Computed values

With GLLB-SC, we obtain for bridgmanite (MgSiO<sub>3</sub>) [Pnma] (P = 2.5 GPa) a computed minimum direct band gap of 9.739 eV. As measured, MgSiO3 (enstatite, Pbca) at ambient pressure has a band gap of 8.8 eV (300 K, normal-incidence specular reflectance).

Calculations on WSSe [Pm] with GFN1-xTB (tight binding) yield a computed minimum direct band gap of 1.609 eV. Measurements on WSSe (alloy, P63/mmc) find an optical gap of 1.77 eV (1 layer, micro-photoluminescence peak).

With GGA-PBEsol, we obtain for AlIn<sub>3</sub>P<sub>3</sub>As [R3m] a computed minimum direct band gap of 0.664 eV.

With GW (G0W0 from PBEsol), we obtain for zinc-blende InP [F-43m] (biaxial ε<sub>∥</sub> = +2%, (001) plane) a computed minimum direct band gap of 0.931 eV. Measurements on unstrained InP (zincblende, F-43m) find a band gap of 1.42 eV (direct).

Calculations on Cu<sub>3</sub>PSe<sub>4</sub> [Pmn2<sub>1</sub>] with PBE+D3 yield a computed minimum direct band gap of 0.214 eV. In the lab, it shows a band gap of 1.4 eV (powder, 295 K, diffuse reflectance).

With HSE06@PBE, we obtain for NbAlPb<sub>2</sub>O<sub>6</sub> [P4/mmm] (+1% strain applied along the [110] axis) a computed minimum direct band gap of 2.450 eV.

Calculations on Mg2Cd3Hg3O8 [Pm] with GGA-PBEsol yield a computed minimum direct band gap of 0.150 eV.

With GW (G0W0 from PBEsol), we obtain for cubic perovskite TiBaO<sub>3</sub> a computed minimum direct band gap of 3.286 eV. When TiBaO3 (Pm-3m) is measured, the band gap is 3.41 eV (thermal gap from high-temperature equilibrium conductivity (above 600 C), conductivity minimum vs PO2).

With HSE06@PBE, we obtain for ZrHfO<sub>4</sub> [P-4m2] (biaxially strained by +2.4% in the (001) plane, cell otherwise fixed) a computed minimum direct band gap of 5.990 eV.

With GGA-PBEsol, we obtain for Hf<sub>2</sub>GeSiO<sub>8</sub> [I-4] a computed minimum direct band gap of 4.709 eV.

Calculations on Cd<sub>2</sub>Mg<sub>2</sub>Se<sub>3</sub>Te [Cm] with GGA-PBE yield a computed minimum direct band gap of 1.000 eV.

With GFN1-xTB (tight binding), we obtain for wurtzite SiGe [P63mc] a computed minimum direct band gap of 1.050 eV.